crystal & space group & system & method & result & measured \\
\hline
NaBeAs & P6$_3$/mmc & - & PBEsol+D3(BJ) & computed minimum direct energy gap 1.740 eV & - \\
SiN$_3$Cl & P2$_1$/m & - & HSE & computed minimum direct energy gap 3.115 eV & - \\
CaPbF$_6$ (calcium hexafluoroplumbate) & R$\bar{3}$ & - & WC & computed minimum direct energy gap 2.838 eV & - \\
LiSrP & R-3m & - & GW (G₀W₀@r²SCAN) & computed minimum direct energy gap 2.291 eV & - \\
ZnSnF$_6$ (zinc hexafluorostannate) & R$\bar{3}$ & - & DSH & computed minimum direct energy gap 10.24 eV & - \\
CdZnSSe & R3m & uniaxial [0001] strain of -4.5%, laterally clamped & HSE & computed minimum direct energy gap 1.856 eV & Cd0.5Zn0.5S0.5Se0.5 (wurtzite, P63mc): band gap = 2.45 eV (film, 300 K, optical transmission) \\
BeNaAgSiSe$_4$ & I$\bar{4}$ & - & PBEsol+D3 & computed minimum direct energy gap 1.566 eV & - \\
Cd$_2$Zn$_3$S$_2$Te$_3$ & R3m & ε$_{biax}$ = +1.6% in the (0001) plane & HSE & computed minimum direct energy gap 1.056 eV; ΔE vs. the undeformed cell 4.067 meV per atom; average in-plane normal stress (+ tensile, − compressive) 1.447 GPa & - \\
ZnSe (zinc selenide) & R3m & ε$_{biax}$ = -1% in the (0001) plane & HSE & computed minimum direct energy gap 2.389 eV; ΔE vs. the undeformed cell 1.890 meV per atom; average in-plane normal stress (+ tensile, − compressive) -1.325 GPa & unstrained ZnSe (F-43m): band gap = 2.69 eV (direct) \\
TiSn$_2$SSe$_5$ & P3m1 & - & HSE & computed minimum direct energy gap 0.930 eV & - \\
Co$_2$SbAsSe$_2$ & P2$_1$ & in the Co$_2$SbAsS$_2$ lattice & GGA-PBEsol & computed minimum direct energy gap 0.441 eV & - \\
Li$_2$AlBSe$_4$ & I$\bar{4}$ & - & HSE & computed minimum direct energy gap 3.508 eV & - \\
Mg$_3$Hg$_2$ZnSe$_6$ & P3m1 & - & HSE & computed minimum direct energy gap 1.038 eV & - \\
CsHO & Cmc21 & -1.5% biaxial strain in the (001) plane & r²SCAN & computed minimum direct energy gap 4.593 eV & - \\
Ga$_4$BSb$_5$ & I$\bar{4}$ & - & HSE & computed minimum direct energy gap 1.141 eV & - \\
Sr$_2$MgAs$_2$ & Cmc2$_1$ & - & HSE & computed minimum direct energy gap 1.848 eV & - \\